Calculated properties

GGA-PBE run on rhombohedral germanium selenide finished: bulk modulus = 36 GPa; vs expt.: GeSe (Pnma): bulk modulus 37.9 GPa
GGA-PBEsol run on zinc-blende boron phosphide, (110)-plane biaxial strain: +1.2% finished: lowest optical phonon at the zone centre (negative if imaginary) = 784.9 cm⁻¹, mean electronic relative permittivity = 9.354, long-wavelength refractive index (mean over directions) = 3.058; vs expt.: unstrained BP (F-43m): refractive index 3.3 (at 496 nm, 298 K, Brewster angle); unstrained BP (zincblende, F-43m): electronic permittivity 8.6
GGA-PBE run on MgSn2O5 (Cmcm), +1% uniaxial strain along [010] finished: electron effective mass = 0.27 electron masses
RPBE run on Sc2InGaO6 (P-6m2) (remark: doubtful: it includes the strain energy of another functional's geometry) finished: formation energy = -2.35 eV per atom
optB88-vdW run on B4NPSb2 (R3m) finished: density of states within about 0.2 eV of the Fermi level = 0.098 states/eV per atom
DFT-LDA run on PbSi7C8 (Pm) (remark: doubtful: it includes the strain energy of another functional's geometry) finished: formation energy = 0.05 eV per atom
r2SCAN meta-GGA run on BaPbZr2O6 (I-42m) finished: hole mass (harmonic mean over directions) = 1.219 m_e
GGA-PBE run on TiNbTa2Si8 (C222), (010)-plane biaxial strain: -3.6% finished: volume = 13.9 Å³ per atom
DFT-LDA run on ZrTiN (Cmmm), uniaxial [010] strain of -2% finished: calculated band gap = 0.00 eV
GGA-PBE run on LuScMn12P7 (Pm) finished: volume = 12.5 Å³ per atom
rSCAN run on WMoCSi (P3m1) finished: calculated band gap = 0.00 eV
GGA-PBEsol run on BiNiO3 (R3c), +1.6% biaxial strain in the (0001) plane, other dimensions held finished: calculated band gap = 0.00 eV; vs expt.: unstrained BiNiO3 (triclinic distorted perovskite, P-1): band gap 1.1 eV (powder, soft X-ray emission and absorption)
RPBE run on PtZrTiS6, ultrathin sheet, both in-plane lattice constants changed by +0.75% finished: electron affinity = 5.17 eV
r2SCAN meta-GGA run on PbZn2PSb (P4mm), at 3 GPa finished: change in volume = -5.886 %
PET-OMat-S (machine-learned potential) run on L21 NbFe2Al (remark: without LO-TO splitting) finished: highest zone-center phonon = 333 cm⁻¹
GGA-PBEsol run on HfSnSi2O8 (I-4m2), (110)-plane biaxial strain: -1% finished: lattice constant a = 6.548 Å, lattice constant c = 5.945 Å, density = 6.273 g/cm³, mean distance to the nearest neighbour = 1.706 Å, shortest distance from Hf to its first shell of neighbours = 2.095 Å, longest distance from Hf to its first shell of neighbours = 2.226 Å
rSCAN run on InGa2AlO6 (R3), -1.5% biaxial strain in the (0001) plane, other dimensions held finished: calculated smallest direct gap = 3.405 eV
GGA-PBE run on SnSi2Ge3 (I-4m2), (001)-plane biaxial strain: +0.75% (remark: without LO-TO splitting) finished: highest zone-center phonon = 373 cm⁻¹
DFT-LDA run on Nb4N5 (I4/m) finished: density of states within about 0.2 eV of the Fermi level = 0.216 states/eV per atom
r2SCAN+D3(BJ) run on InGaSeTe (R3m) finished: lattice constant a = 4.047 Å, lattice constant c = 25.32 Å, density = 5.427 g/cm³, mean distance to the nearest neighbour = 2.632 Å
PET-OMAD-S (machine-learned potential) run on Ti3AlN4 (P3m1) finished: bulk modulus = 202 GPa
GGA-PBE run on chalcopyrite copper aluminum disulfide, +4.5% strain along the [100] axis, no transverse cell relaxation finished: hole mass (harmonic mean over directions) = 0.755 m_e, uniaxial stress, positive in tension = 4.493 GPa; vs expt.: unstrained CuAlS2 (I-42d): hole mass 1.1 m_e (single crystal, heavy holes, topmost valence band V1, from exciton translation mass 1.0-1.3, exciton reflectivity analysis)
GGA-PBE run on In4P2BiSb (Cm) finished: density of states within about 0.2 eV of the Fermi level = 0.103 states/eV per atom
GGA-PBE run on Sr2HfSnO6 (P4/mmm) (remark: doubtful: it includes the strain energy of another functional's geometry) finished: formation energy = -2.71 eV per atom